Ru3Sn7 in Im-3m | r²SCAN | pressure coefficient dω/dp of the highest optical phonon 4.3 cm-1/GPa | −d ln ω_max/d ln V 2.22 | minimum of −∂ln ωi/∂ln V over modes with ωi ≥ 50 cm-1 0.7 | bulk modulus 120 GPa [expt.: bulk modulus 118.1 GPa (powder, synchrotron X-ray diffraction in a diamond anvil cell below 8 GPa)]
CdZnTe2 in P-4m2 | r²SCAN+rVV10 | pressure coefficient dω/dp of the highest optical phonon 5.2 cm-1/GPa | −d ln ω_max/d ln V 1.42 | minimum of −∂ln ωi/∂ln V over modes with ωi ≥ 50 cm-1 1.4 | bulk modulus 47 GPa
InO in I4/mmm | r²SCAN | pressure coefficient dω/dp of the highest optical phonon 7.6 cm-1/GPa | −d ln ω_max/d ln V 1.39 | minimum of −∂ln ωi/∂ln V over modes with ωi ≥ 50 cm-1 0.6 | bulk modulus 96 GPa
melilite-type Er2Be2GeO7 | r²SCAN | pressure coefficient dω/dp of the highest optical phonon 8.5 cm-1/GPa | −d ln ω_max/d ln V 1.47 | minimum of −∂ln ωi/∂ln V over modes with ωi ≥ 50 cm-1 0.59 | bulk modulus 171 GPa
Er3Ag3Ga8 in Immm | r²SCAN | pressure coefficient dω/dp of the highest optical phonon 4.5 cm-1/GPa | −d ln ω_max/d ln V 1.69 | minimum of −∂ln ωi/∂ln V over modes with ωi ≥ 50 cm-1 1.57 | bulk modulus 91 GPa
wurtzite MgTe in P6_3mc | r²SCAN+rVV10 | pressure coefficient dω/dp of the highest optical phonon 8.5 cm-1/GPa | −d ln ω_max/d ln V 1.22 | minimum of −∂ln ωi/∂ln V over modes with ωi ≥ 50 cm-1 0.8 | bulk modulus 39 GPa
SrLaVO4 in I4mm | r²SCAN+U | pressure coefficient dω/dp of the highest optical phonon 8.9 cm-1/GPa | −d ln ω_max/d ln V 2.16 | minimum of −∂ln ωi/∂ln V over modes with ωi ≥ 50 cm-1 0.88 | bulk modulus 153 GPa
CsCl-type RhAl | r²SCAN | pressure coefficient dω/dp of the highest optical phonon 3.0 cm-1/GPa | −d ln ω_max/d ln V 2.21 | minimum of −∂ln ωi/∂ln V over modes with ωi ≥ 50 cm-1 2.21 | bulk modulus 214 GPa